monoclinic Cd2SnGeP2Sb2 (#5) | PET-OMat-S (machine-learned potential) | bulk modulus 44 GPa
monoclinic hafnium tantalum titanium oxide HfTaTi2O8 (#12), on the lattice of HfTaNb2O8 | PBEsol+DMFT | maximum long-time d-shell magnetic moment in the paramagnetic phase 0.419 μ_B | largest equal-time local magnetic moment of any d shell 1.228 μ_B | quasiparticle mass enhancement 1/Z 1.616
NbB (I41/amd), at 10 GPa | r2SCAN meta-GGA | volume 11 Å3/atom [experiment: NbB (Cmcm) at ambient pressure: volume = 11.39 Å³/atom (diffraction)]
rhombohedral cobalt nickel vanadium sulfide Co4NiVS8 (#160) | DFT (PBEsol) | density of states within about 0.4 eV of the Fermi energy 0.515 states/eV per atom | spin polarization near the Fermi level -6.22 % | maximum local spin moment 0.627 μ_B